Simulation summary

We ran DFT (PBEsol) on the (100) Na₃VBr₆ surface in C2 (6.7 Å slab) and found that its largest atomic spin magnetic moment is 1.828 μB, its D(E) averaged from about 0.2 eV below to about 0.2 eV above EF is 0.686 states/eV per atom and its spin polarization ratio near the Fermi energy is 100 %.
When the (100) KFeAgF₆ surface in C2 (5.9 Å slab) is calculated with optB88-vdW, the largest atomic spin magnetic moment is 3.984 μB.
We ran r2SCAN+D3(BJ) on a substitutional carbon impurity at the nitrogen site (C_N) (next to 3 In and 3 Sc) in ScInN₂ in C2/c (substitution level 1/16) and found that its largest atomic spin magnetic moment is 0.402 μB.
We ran r2SCAN+rVV10 on Sr₂ZrMnO₆ in Fm-3m (remark: not the ground state) and found that its largest atomic spin magnetic moment is 2.584 μB.
When the (010) WVO₄ surface in Pbcn (5.5 Å slab) is calculated with DFT (r2SCAN) (remark: not the ground state), the largest atomic spin magnetic moment is 2.199 μB.
When the (010) Na₂UO₃ surface in C2/m (15.3 Å slab) is calculated with rVV10+U, the largest atomic spin magnetic moment is 1.628 μB.
We ran DFT (PBEsol) on the (001) Cs₂IrOCl₅ surface in Cmcm (8.6 Å slab) and found that its largest atomic spin magnetic moment is 0.755 μB.
We ran hybrid DFT (HSE06) on the (100) Ho₂SbO₂ surface in I4/mmm (3.8 Å slab) and found that its largest atomic spin magnetic moment is 3.960 μB.
We ran TASK on Gd₅Se₂O₁₀Br₃ in C2/m and found that its largest atomic spin magnetic moment is 6.751 μB.
When the (010) UAg₂Tl₂Se₄ surface in C2/m (4.2 Å slab) is calculated with BEEF-vdW, the largest atomic spin magnetic moment is 2.057 μB.
When ZrCoHg in P-62m is calculated with WC (remark: doubtful), the largest atomic spin magnetic moment is 0.354 μB.
We ran HSE03 on a (101)-oriented film of Mn₃N₂ (ca. 11 Å thick) (remark: not the ground state) and found that its largest atomic spin magnetic moment is 2.968 μB.
We ran DFT (LDA) on Sb substituting for Ga in wurtzite GaAs in P63mc (1 in 18) and found that its largest atomic spin magnetic moment is 0.000 μB.
We ran PBEsol+U on Rb₂Mn₃O₄ in P-1 (remark: not the ground state) and found that its largest atomic spin magnetic moment is 4.669 μB.
We ran HLE16 on Gd₂Ti₂O₇ in Fd-3m and found that its largest atomic spin magnetic moment is 6.648 μB. In the lab, Gd2Ti2O7 (Fd-3m) shows an ordered moment of 1.9 μB (pyrochlore, for Gd, 0.25 K, less ordered Gd sublattice (1/4 of sites), 4-k model, neutron diffraction).
When a neutral Al vacancy in NaTl2AlF6 in Fm-3m (40-atom cell) is calculated with r2SCAN+D3(BJ)-ATM (remark: doubtful: the result may have an error that comes from the set-up or the analysis), the largest atomic spin magnetic moment is 0.235 μB.
We ran DFT (LDA) on CaVO₂ in C2/m and found that its largest atomic spin magnetic moment is 2.089 μB.
We ran r2SCAN+rVV10 on ScNiNO in Pmmm and found that its largest atomic spin magnetic moment is 1.526 μB.
When Se substituting for Sc in wolframite-type ScTaO4 in P2/c (1 in 4) is calculated with DFT (PBEsol) (remark: doubtful: the result may have an error that comes from the set-up or the analysis), the largest atomic spin magnetic moment is 0.259 μB.
We ran hybrid DFT (HSE06) on N substituting for O in Rb3WO3F3 in R3 (1 in 9) (remark: doubtful: differences from other cells or methods may come from unequal k-meshes, smearings or other settings) and found that its largest atomic spin magnetic moment is 0.620 μB.
We ran r2SCAN+D3(BJ)-ATM on CuGeF₆ in P-1 and found that its largest atomic spin magnetic moment is 0.819 μB.
We ran DFT (r2SCAN) on Ba₂TbSbO₆ in Fm-3m and found that its largest atomic spin magnetic moment is 5.801 μB.
We ran Hartree-Fock on a substitutional selenium impurity at the carbon site (Se_C) in 2H-SiC in P6₃mc (substitution level 1/36) and found that its largest atomic spin magnetic moment is 0.068 μB.
We ran HISS on the (010) Ga₂V₂O₇ surface in C2/m (12.8 Å slab) and found that its largest atomic spin magnetic moment is 0.820 μB.
We ran hybrid DFT (HSE06) on the (11-20) surface of Mg2NiO3 in P-3m1 (6.0 Å film) and found that its largest atomic spin magnetic moment is 1.701 μB.
When Fe₂P₂O₇ in C2/m is calculated with MVS, the largest atomic spin magnetic moment is 3.701 μB.
When wolframite-type NiMoO4 in P2/c is calculated with DFT (LDA) (remark: not the ground state), the largest atomic spin magnetic moment is 1.448 μB. Measurements on NiMoO4 (C2/m) find an ordered moment of 1.45 μB (for Ni, 1.5 K, neutron powder diffraction).
We ran r2SCAN+D3(BJ) on Ge2VF8 in C2/m and found that its largest atomic spin magnetic moment is 0.835 μB.
When CdCo₂F₆ in P-31m is calculated with HSEsol, the largest atomic spin magnetic moment is 2.733 μB.
We ran DFT (r2SCAN) on a substitutional gallium impurity at the nitrogen site (Ga_N) in pyrite-type SiN₂ (substitution level 1/32) (remark: doubtful) and found that its largest atomic spin magnetic moment is 0.156 μB.
We ran hybrid DFT (HSE06) on the (010) FeCr₂Se₄ surface in C2/m (9.0 Å slab) and found that its largest atomic spin magnetic moment is 3.549 μB.
When CmCl₃ in P6₃/m is calculated with PBEsol+U, the largest atomic spin magnetic moment is 6.762 μB.